Calculations on MoO3(100) (Pnma) with an Ag(110) (Fm-3m) overlayer with r²SCAN+rVV10 yield a shortest interfacial contact distance of 2.17 Å and an interface dipole (ID) of -2.42 eV.

Calculations on YN(100) (Fm-3m) on an Y2Si2O7(110) (C2/m) substrate with r²SCAN+rVV10 with HSE06 band edges yield a valence band offset (YN relative to Y2Si2O7) of 3.50 eV and a conduction band offset (YN relative to Y2Si2O7) of -2.05 eV.

With r²SCAN+rVV10, we obtain for Bi2Te3(0001) (R-3m) with a KF(100) (Fm-3m) overlayer a work per unit area to separate the interface into two free surfaces of 0.168 J m⁻², a shortest interfacial contact distance of 3.61 Å and an interface dipole (ID) of -0.374 eV.

With r²SCAN with HSE06 band edges, we obtain for Os on Si(111) a barrier height ΦBn of 0.557 eV and a barrier height ΦBp of 0.562 eV. Experimentally, Os on Si has a Schottky barrier for electrons of 0.7 eV (300 K, n-type, highest reported value).

With r²SCAN+rVV10, we obtain for NbSi2(0001) (P6222) with a WC(11-20) (P-6m2) overlayer a work per unit area to separate the interface into two free surfaces of 4.41 J m⁻², a shortest interfacial contact distance of 2.04 Å and a work function of WC minus that of NbSi2 of 0.552 eV.

With r²SCAN+rVV10, we obtain for Bi2GeO5(100) (Cmc21) with a K(100) (Im-3m) overlayer a shortest interfacial contact distance of 2.49 Å and an interface dipole (ID) of -2.99 eV.

Calculations on the Si0.46875Ge0.53125/Si0.78125Ge0.21875 heterojunction grown on Ge(001) with HSE06 + spin-orbit coupling yield a conduction band offset (Si0.78125Ge0.21875 relative to Si0.46875Ge0.53125) of -0.282 eV, a valence band offset (Si0.46875Ge0.53125 relative to Si0.78125Ge0.21875) of 0.140 eV, a computed band gap Eg of Si0.46875Ge0.53125 of 0.681 eV and a computed band gap Eg of Si0.78125Ge0.21875 of 0.539 eV.

Calculations on R-3m Bi(01-12) on P63mc MgTe(10-10) with r²SCAN+rVV10 with HSE06 band edges (remark: this method failed a lab check: a barrier's change between two metals on one substrate) yield a barrier height ΦBn of 1.58 eV and a barrier height ΦBp of 1.53 eV.

With PBEsol, we obtain for LiHf3Re2 [P-3m1] a B0 of 167 GPa.

Calculations on Ta3N5(001) (Cmcm) with a ZnO(11-20) (P63mc) overlayer, fit 2 with r²SCAN+rVV10 yield a work per unit area to separate the interface into two free surfaces of 1.59 J m⁻², a shortest interfacial contact distance of 1.97 Å and an interface dipole (ID) of 0.489 eV.

Calculations on Ca4P2O(001) (I4/mmm) with a SrSe(100) (Fm-3m) overlayer with r²SCAN+rVV10 yield a work per unit area to separate the interface into two free surfaces of 1.27 J m⁻², a shortest interfacial contact distance of 2.84 Å and an interface dipole (ID) of 0.135 eV.

Calculations on a Cd(10-11) (P63/mmc)/CaO(100) (Fm-3m) stack with r²SCAN+rVV10 with HSE06 band edges (remark: this method failed a lab check: a barrier's change between two metals on one substrate) yield a barrier height ΦBn of 2.11 eV and a barrier height ΦBp of 3.20 eV.

With r²SCAN+rVV10 with HSE06 band edges, we obtain for BaO(100) (Fm-3m) on a Ba3V2O8(01-12) (R-3m) substrate a valence band offset (BaO relative to Ba3V2O8) of 2.53 eV and a conduction band offset (BaO relative to Ba3V2O8) of 0.413 eV.

With r²SCAN, we obtain for the (0001) facet of ZrTi2W2AlC4 [P63/mmc] a specific surface energy of 2.50 J m⁻².

With r²SCAN+rVV10, we obtain for BN (boron nitride) [F-43m] a formation enthalpy of -1.37 eV atom⁻¹. Experiment gives it a formation enthalpy of -266.9 kJ/mol, or -1.383 eV/atom (powder, 298.15 K, fluorine bomb calorimetry).

Calculations on KAgO(110) (I4/mmm) with a SrF2(111) (Fm-3m) overlayer with r²SCAN+rVV10 yield a work per unit area to separate the interface into two free surfaces of 0.318 J m⁻², a shortest interfacial contact distance of 2.55 Å and an interface dipole (ID) of 0.776 eV.